Rb3Cr3Te5S (space group Cm) was studied in hybrid DFT (HSE06), where its highest zone-centre vibration of the computed cell equals 261.1 cm⁻¹, its largest spin moment on one atom equals 3.327 μB and its energy of mixing from RbCrS2 and RbCrTe2 in the R3m structure equals 31.73 meV/atom.
Within HISS, La<sub>2</sub>Ni<sub>3</sub>Ge (space group P-6m2) is found to have a calculated band gap of 0.0 eV.
In<sub>3</sub>Ga<sub>5</sub>As<sub>8</sub> (space group P3m1) was studied in hybrid DFT (HSE06), where its calculated smallest direct gap equals 0.604 eV.
Within MACE-MPA-0 (machine-learned potential), Mg2BeHgZn2Te6 (space group C2) is found to have a bulk modulus of 41 GPa.
LuCoIrGe2 (space group I-4m2) ((001) in-plane biaxial strain of +1.5%, no out-of-plane cell relaxation) was studied in hybrid DFT (HSE06) (remark: without LO-TO splitting), where its highest zone-center phonon equals 295 cm-1.
Within DFT (r2SCAN), Sr4Ti3O10 (space group I4/mmm) (+1% biaxial strain in the (001) plane) is found to have a calculated band gap of 2.2 eV. In experiments on Sr4Ti3O10 (I4/mmm), the band gap is 3.39 eV (film, 49.3 nm, in the basal plane, ellipsometry and reflectivity).
RuCuZnSn (space group F-43m) was studied in DFT-PBEsol, where its volume equals 15 Å³/atom.
beta-SrAl<sub>2</sub>O<sub>4</sub> (space group P6<sub>3</sub>22) was studied in hybrid DFT (HSE06) (remark: without LO-TO splitting), where its highest zone-center phonon equals 1033 cm-1.
Ga4Al2P3As3 (space group P-4m2) (+4.5% uniaxial strain along [100]) was studied in r²SCAN+D4, where its lowest optical phonon at the zone centre (negative if imaginary) equals 62.28 cm⁻¹.
Within rVV10, InSbSe<sub>3</sub> (space group Cmc2<sub>1</sub>) (+3% uniaxial strain along [100], other dimensions held) is found to have an energy relative to the unstrained cell of 6.091 meV/atom and a uniaxial stress, positive in tension of 2.233 GPa.
Within GLLB-SC, Cd<sub>2</sub>Mg<sub>2</sub>STe<sub>3</sub> (space group Amm2) is found to have an electron effective mass of 0.19 m_e.
CaLaNi<sub>2</sub>Si<sub>4</sub> (space group Amm2) (at 4 GPa) was studied in vdW-DF-cx, where its density of states within about 0.2 eV of the Fermi level equals 0.416 states/eV per atom.
MgPb3S2Se2 (space group R-3m) was studied in DFT (r2SCAN), where its electron effective mass equals 0.27 m_e.
Rb<sub>2</sub>Li<sub>2</sub>CaZnSe<sub>4</sub> (space group C222) was studied in DFT (r2SCAN), where its static dielectric constant equals 10.
Within DFT-PBEsol, PdPt<sub>5</sub>Ag<sub>2</sub> (space group Immm) (+0.8% uniaxial strain along [001]) is found to have a volume of 15 Å³/atom.
In2AlAs3 (space group P-3m1) was studied in MS1, where its formation energy equals -0.1 eV/atom.